Simulation summary

Cu8PtFe2 (C2/m)
functional: EAM (force field)
volume: 11.8 Å³/atom

SiSn (P6_3mc)
functional: GFN1-xTB (tight binding)
volume: 27.5 Å³/atom

Ga3AlP2As2 (Cm)
functional: PBEsol
volume: 21.4 Å³/atom

MnPtFeSn (F-43m), at 4 GPa
functional: PBEsol
volume: 14.3 Å³/atom

Pb2BaTe3 (P-3m1), biaxially strained by -0.5% in the (0001) plane
functional: MACE-MPA-0 (machine-learned potential)
volume: 38.1 Å³/atom

Al3Ga5Se7S (P3m1), under an applied pressure of 2 GPa
functional: rev-vdW-DF2
volume: 23.2 Å³/atom

SrAuAs (P-6m2), +2.4% biaxial strain in the (0001) plane
functional: HSE06
volume: 26.0 Å³/atom

GaIn5Te8 (I-4), uniaxial strain ε = -3% along [001]
functional: PET-MAD-S 1.6 (machine-learned potential)
volume: 32.7 Å³/atom

Sn3NbS3Se5 (P3m1), under an applied pressure of 1 GPa
functional: r2SCAN+D3(BJ)
volume: 22.9 Å³/atom

Ni8Pd2CoMn (P-1)
functional: PBEsol
volume: 11.3 Å³/atom

Cu3CoTi4 (Pmm2)
functional: r2SCAN
volume: 14.1 Å³/atom

Pb4FeS2Te3 (I4mm)
functional: PET-OMat-S (machine-learned potential)
volume: 30.3 Å³/atom

MoWZr2 (P4mm)
functional: r2SCAN
volume: 19.1 Å³/atom

ZnCdMgSe3 (P6_3mc), under an applied pressure of 6 GPa
functional: LDA
volume: 23.1 Å³/atom

PbSn2S3 (Immm)
functional: r2SCAN
volume: 25.2 Å³/atom

Cu6Ca2P5 (I4/mmm), biaxially strained by -0.8% in the (001) plane
functional: CHGNet 0.3.0 (machine-learned potential)
volume: 15.1 Å³/atom

In6N3PAs2 (P3m1)
functional: r2SCAN
volume: 21.1 Å³/atom

CuPt-ordered GaInSb2 (R3m)
functional: SevenNet-l3i5 (machine-learned potential)
volume: 33.3 Å³/atom

Sn2PdNi2 (P3m1), biaxially strained by +1% in the (0001) plane
functional: PBEsol
volume: 16.3 Å³/atom

WSnS2Se2 (Pm), under an applied pressure of 4 GPa
functional: r2SCAN+rVV10
volume: 20.9 Å³/atom

Ir3MoTi2Hf2 (I-4m2), biaxially strained by +1% in the (001) plane
functional: PBEsol
volume: 16.1 Å³/atom

GaKTe2 (Cccm)
functional: PBEsol
volume: 34.8 Å³/atom

InScSe2 (P4/mmm)
functional: PET-OMat-S (machine-learned potential)
volume: 24.1 Å³/atom

Bi3O4Br (P4/mmm)
functional: AM05
volume: 18.0 Å³/atom
measured: Bi3O4Br (Pnna): volume = 19.23 Å³/atom (diffraction)